Simulation summary

Crystal, Space group, System, Theory, Volume [Å³/atom], experiment
Pb2MgSnSe4, P2/m, -, LDA, 26, -
GeSn9, "R3m, No. 160", -1.5% biaxial strain in the (0001) plane, PBEsol, 33, -
Ac2INTe, "C2/m, No. 12", -, PET-MAD-S 1.6 (machine-learned potential), 34, -
chalcopyrite zinc tin arsenide, "I-42d, No. 122", -, PET-OMat-S (machine-learned potential), 26, volume 25.04 Å³/atom (diffraction)